Crystal  Space group  Case  Functional  Remark  Result  expt.
BaLa2Ca3  P4/mmm  -  PET-OMat-S (machine-learned potential)  -  volume 44.1 Å³/atom  -
NaMgZnBO3Br2  R3  -  DFT (PBEsol)  -  mean electron effective mass 0.42 m_e  -
Ca3ZnAg2  P4/mmm  -  DFT-LDA  -  volume 22.7 Å³/atom  -
Ta7Mo  Cmmm  -  HSE06 hybrid DFT  without LO-TO splitting  highest zone-center phonon frequency 201 cm-1  -
Ca2Ir2GaSi  P4mm  -  HSE06 hybrid DFT  -  density of states within about 0.4 eV of the Fermi level 0.337 states/eV per atom  -
IrCoZnGa  F-43m  -  DFT (PBEsol)  without LO-TO splitting  highest zone-center phonon frequency 231 cm-1  -
NiCo2Al3  P4/mmm  -  r2SCAN meta-GGA  -  density 6.240 g/cm³; mean distance to the nearest neighbour 2.452 Å; lattice constant a 2.829 Å; lattice constant c 8.566 Å; mean distance from the Ni site to its 12 nearest neighbours 2.589 Å  -
InAlCl6  C2  -  BEEF-vdW  -  calculated smallest direct gap 3.708 eV  -
ZrSn2S3Se3  P3m1  -  rVV10  -  volume 25.1 Å³/atom  -
B19 WIr  -  ε_biax = -2.25% in the (010) plane  rVV10  -  volume 15.1 Å³/atom  unstrained WIr (Pmma): volume 14.78 Å³/atom (diffraction)
BaSrMg  F-43m  fixed BaSrIn cell  AM05  -  density of states within about 0.2 eV of the Fermi level 1.557 states/eV per atom; mean Fermi velocity 2.770 10⁵ m/s  -
NaCa4B3N6  Im-3m  -  DFT (PBEsol)  -  static dielectric constant 16.3  -
CaAg2La  Immm  -  HSE06 hybrid DFT  -  calculated band gap 0.00 eV  -
Rb2Cd2F4BrCl  I4mm  pressure: 2 GPa  r2SCAN meta-GGA  -  lowest optical phonon at the zone centre (negative if imaginary) 58.94 cm⁻¹; mean electronic relative permittivity 2.655; long-wavelength refractive index (mean over directions) 1.629; birefringence (extraordinary less ordinary index) 0.096  -
AlScZr2  Pmm2  -  DFT (PBEsol)  -  formation energy -0.21 eV/atom  -
VMoN  P4/nmm  fixed NbMoN cell  PET-OMAD-S (machine-learned potential)  without LO-TO splitting  highest zone-center phonon frequency 586 cm-1  -